MACE-MPA-0 (machine-learned potential) run on Ge₂SSe (C2/m) (remark: without LO-TO splitting) finished: highest phonon wavenumber at q = 0 (without LO–TO splitting) = 200 cm^-1
MACE-MPA-0 (machine-learned potential) run on KYZr₂O₆ (P4/mmm) (remark: without LO-TO splitting) finished: highest phonon wavenumber at q = 0 (without LO–TO splitting) = 802 cm^-1
MACE-MPA-0 (machine-learned potential) run on NbCr₂Si₆ (C222) (remark: without LO-TO splitting) finished: highest phonon wavenumber at q = 0 (without LO–TO splitting) = 419 cm^-1
DFT-PBEsol run on strontium titanium oxide (P4mm) (remark: without LO-TO splitting) finished: highest phonon wavenumber at q = 0 (without LO–TO splitting) = 546 cm^-1; vs experiment: SrTiO3 (cubic perovskite, Pm-3m): highest zone-centre phonon 546 cm⁻¹ (earlier experimental reports)
PET-OMat-S (machine-learned potential) run on TaSi₃C₂Ge₂ (Pm) (remark: without LO-TO splitting) finished: highest phonon wavenumber at q = 0 (without LO–TO splitting) = 930 cm^-1
PET-OMAD-S (machine-learned potential) run on LuGaO₃ (P6₃/mmc), (0001)-plane biaxial strain: -0.5% (remark: without LO-TO splitting) finished: highest phonon wavenumber at q = 0 (without LO–TO splitting) = 630 cm^-1
MACE-MPA-0 (machine-learned potential) run on tetragonal rutile stannic oxide, (001)-plane biaxial strain: +1.6% (remark: without LO-TO splitting) finished: highest phonon wavenumber at q = 0 (without LO–TO splitting) = 681 cm^-1; vs experiment: unstrained SnO2 (rutile, P42/mnm): highest zone-centre phonon 782 cm⁻¹ (single crystal, B2g, Raman active)
MACE-MPA-0 (machine-learned potential) run on Li₇Mg (P-6m2) (remark: without LO-TO splitting) finished: highest phonon wavenumber at q = 0 (without LO–TO splitting) = 321 cm^-1
r2SCAN+rVV10 run on zinc blende indium(III) antimonide (F-43m) (remark: without LO-TO splitting) finished: highest phonon wavenumber at q = 0 (without LO–TO splitting) = 178 cm^-1; vs experiment: highest zone-centre phonon 180 cm⁻¹ (zinc blende, Raman spectroscopy)
DFT-r2SCAN run on MgAl (P4/mmm) (remark: without LO-TO splitting) finished: highest phonon wavenumber at q = 0 (without LO–TO splitting) = 291 cm^-1
PET-OMat-S (machine-learned potential) run on Zr2Ti2CoPt (C2/m) (remark: without LO-TO splitting) finished: highest phonon wavenumber at q = 0 (without LO–TO splitting) = 337 cm^-1
MACE-MPA-0 (machine-learned potential) run on strontium metaniobate (P4/mmm) (remark: without LO-TO splitting) finished: highest phonon wavenumber at q = 0 (without LO–TO splitting) = 854 cm^-1